At the r2SCAN level, Au3Cu5Sb8 (P-3m1) (-1% biaxial strain in the (0001) plane) shows a volume per atom of 20.7 A^3/atom.
According to RPBE, the barium zirconium titanium oxide Ba2ZrTiO6 (P4/mmm) ([110] axis strained uniaxially by +3%) has a volume per atom of 14.7 A^3/atom.
At the SevenNet-0 (machine-learned potential) level, Y3ScCu4 (Im-3m) (+0.5% biaxial strain in the (111) plane) shows a volume per atom of 20.2 A^3/atom.
At the PBEsol level, the strontium palladium mercury oxide Sr2PdHgO4 (P4/mmm) shows a volume per atom of 17.8 A^3/atom.
According to r2SCAN, chalcopyrite zinc silicon arsenide (I-42d) has a volume per atom of 21.5 A^3/atom.
According to Stillinger-Weber (force field), Cd4Zn2SSe5 (P3m1) (-0.5% (0001) biaxial strain) has a volume per atom of 25.3 A^3/atom.
At the MACE-MPA-0 (machine-learned potential) level, Ge3SiO8 (P2/m) shows a volume per atom of 9.3 A^3/atom.
At the r2SCAN level, zincblende aluminum nitride (at a pressure of 3 GPa) shows a volume per atom of 10.3 A^3/atom. As measured, AlN (P63mc) at ambient pressure has a volume of 10.43 Å³/atom (diffraction).
At the vdW-DF-cx level, the zirconium tungsten aluminum carbide Zr3W3Al2C4 (P3m1) shows a volume per atom of 13.7 A^3/atom.
According to SevenNet-0 (machine-learned potential), HfGeSi2O8 (I-4m2) (+2% (110) biaxial strain) has a volume per atom of 10.6 A^3/atom.
At the MACE-MPA-0 (machine-learned potential) level, LaN3O6 (R3m) (remark: doubtful: it relaxed to a cell whose proportions differ from the given one's by over 8%) shows a volume per atom of 14.1 A^3/atom.
At the LDA level, Ga2AlN2Sb (P3m1) shows a volume per atom of 15.5 A^3/atom.
At the PBE level, bismuth niobate (I-4m2) (at a pressure of 15 GPa) shows a volume per atom of 14.7 A^3/atom. When BiNbO4 (P-1) at ambient pressure is measured, the volume is 13.55 Å³/atom (diffraction).
At the LDA level, TiF2Br2 (Cmmm) (+1% biaxial strain in the (010) plane) shows a volume per atom of 23.2 A^3/atom.
At the PET-OMat-S (machine-learned potential) level, LiNbNCl (P-6m2) (at a pressure of 3 GPa) shows a volume per atom of 13.0 A^3/atom.
According to PBE, Ta2S5 (Pmm2) has a volume per atom of 22.9 A^3/atom.
At the PBE level, B1 hafnium mononitride shows a volume per atom of 11.7 A^3/atom. In experiments on HfN (Fm-3m), the volume is 11.53 Å³/atom (diffraction).
According to MACE-MPA-0 (machine-learned potential), CuGaAsBr (I212121) has a volume per atom of 24.8 A^3/atom.
According to LDA, the scandium aluminum gallium nitride Sc2AlGa2N5 (R3m) has a volume per atom of 9.7 A^3/atom.
At the PBEsol level, the chromium vanadium phosphide CrVP2 (P-3m1) shows a volume per atom of 12.4 A^3/atom.
According to MACE-MPA-0 (machine-learned potential), the tin germanide SnGe (R3m) (+2% (0001) biaxial strain) has a volume per atom of 30.2 A^3/atom.
According to PBEsol, the strontium zirconium hafnium oxide Sr2ZrHfO6 (P4/mmm) has a volume per atom of 13.9 A^3/atom.
At the MACE-MPA-0 (machine-learned potential) level, ψ-Au3In2 (+2% (0001) biaxial strain) shows a volume per atom of 22.5 A^3/atom.
At the PBEsol level, byströmite (magnesium antimonate) shows a volume per atom of 11.3 A^3/atom. Experimentally, MgSb2O6 (P42/mnm) has a volume of 10.97 Å³/atom (diffraction).